Computed values

When Ti3SiGe4 (space group P-43m, cubic) (same cell size and shape as Sn3SiGe4) is calculated with PET-OMat-S (machine-learned potential), the G_VRH is 6.65 GPa, the VRH-averaged elastic modulus E is 18.79 GPa, the elastic modulus C11 is 42.91 GPa, the elastic modulus C12 is 32.49 GPa and the elastic modulus C44 is 7.83 GPa.
When MgO (space group Fm-3m, cubic) is calculated with DFT-LDA, the G_VRH is 137.0 GPa, the VRH-averaged elastic modulus E is 326.1 GPa, the elastic modulus C11 is 333.1 GPa, the elastic modulus C12 is 96.38 GPa and the elastic modulus C44 is 151.2 GPa. In the lab, it shows a shear modulus of 131 GPa (periclase, 298 K, isotropic aggregate (VRH)), a Young's modulus of 294 GPa, a C11 of 289 GPa (single crystal, 293 K), a C12 of 95.1 GPa (periclase, single crystal, 298 K) and a C44 of 155 GPa.
When cubic BAs (space group F-43m, cubic) is calculated with LAK, the G_VRH is 139.4 GPa, the VRH-averaged elastic modulus E is 312.0 GPa, the elastic modulus C11 is 289.2 GPa, the elastic modulus C12 is 60.14 GPa and the elastic modulus C44 is 159.0 GPa. As measured, it has a shear modulus of 128 GPa (cubic), a Young's modulus of 388 GPa (cubic, single crystal), a C11 of 291 GPa (single crystal, 295 K, picosecond interferometry), a C12 of 79.5 GPa (cubic, single crystal, 298 K) and a C44 of 149 GPa (cubic, single crystal, 298 K).
When ordered Hf0.75Ti0.25SSe (space group P3m1, trigonal) is calculated with PET-MAD-S 1.6+D3(BJ) (machine-learned potential), the G_VRH is 20.78 GPa, the VRH-averaged elastic modulus E is 50.21 GPa, the elastic modulus C11 is 128.0 GPa, the elastic modulus C12 is 26.25 GPa, the elastic modulus C13 is 10.13 GPa and the elastic modulus C33 is 17.39 GPa.
We ran DFT-LDA on 4H-Si and found that its G_VRH is 64.52 GPa, its VRH-averaged elastic modulus E is 158.4 GPa, its elastic modulus C11 is 191.2 GPa, its elastic modulus C12 is 57.33 GPa and its elastic modulus C13 is 40.68 GPa. In experiments on Si (Fd-3m), the shear modulus is 64.1 GPa and the Young's modulus is 169 GPa (along cantilever length).
When Hg6SSe4Te (space group P3m1) is calculated with GGA-PBE (remark: doubtful), the G_VRH is 11.81 GPa, the VRH-averaged elastic modulus E is 32.35 GPa, the elastic modulus C11 is 56.48 GPa, the elastic modulus C12 is 38.33 GPa, the elastic modulus C13 is 27.57 GPa and the elastic modulus C33 is 71.20 GPa.
We ran GFN1-xTB (tight binding) on ordered In0.4Ga0.6N (space group R3m, rhombohedral) and found that its G_VRH is 41.17 GPa, its VRH-averaged elastic modulus E is 107.2 GPa, its elastic modulus C11 is 146.1 GPa, its elastic modulus C12 is 59.95 GPa, its elastic modulus C13 is 56.61 GPa and its elastic modulus C33 is 171.3 GPa.
We ran MACE-MPA-0+D3(BJ) (machine-learned potential) on B6As5N (space group P31m, trigonal) and found that its G_VRH is 83.61 GPa, its VRH-averaged elastic modulus E is 211.5 GPa, its elastic modulus C11 is 264.9 GPa, its elastic modulus C12 is 104.5 GPa, its elastic modulus C13 is 67.89 GPa and its elastic modulus C33 is 342.3 GPa.
When α-LiBi is calculated with PET-OMAD-S (machine-learned potential), the G_VRH is 15.05 GPa, the VRH-averaged elastic modulus E is 39.86 GPa, the elastic modulus C11 is 93.24 GPa, the elastic modulus C12 is 13.47 GPa, the elastic modulus C13 is 20.66 GPa and the elastic modulus C33 is 52.97 GPa.
We ran PET-MAD-S 1.6 (machine-learned potential) on wurtzite MgS (space group P6_3mc, hexagonal) and found that its G_VRH is 19.70 GPa, its VRH-averaged elastic modulus E is 53.06 GPa, its elastic modulus C11 is 87.32 GPa, its elastic modulus C12 is 47.67 GPa, its elastic modulus C13 is 41.29 GPa and its elastic modulus C33 is 85.01 GPa.
When InGa2Al2As5 (space group R3m) is calculated with PET-MAD-S 1.6 (machine-learned potential), the G_VRH is 36.54 GPa, the VRH-averaged elastic modulus E is 91.96 GPa, the elastic modulus C11 is 117.7 GPa, the elastic modulus C12 is 38.78 GPa, the elastic modulus C13 is 31.38 GPa and the elastic modulus C33 is 132.2 GPa.
When HfGeO4 (space group I-4m2, tetragonal) is calculated with PET-OMat-S (machine-learned potential), the G_VRH is 57.78 GPa, the VRH-averaged elastic modulus E is 156.1 GPa, the elastic modulus C11 is 299.9 GPa, the elastic modulus C12 is 101.8 GPa, the elastic modulus C13 is 131.8 GPa and the elastic modulus C33 is 236.9 GPa.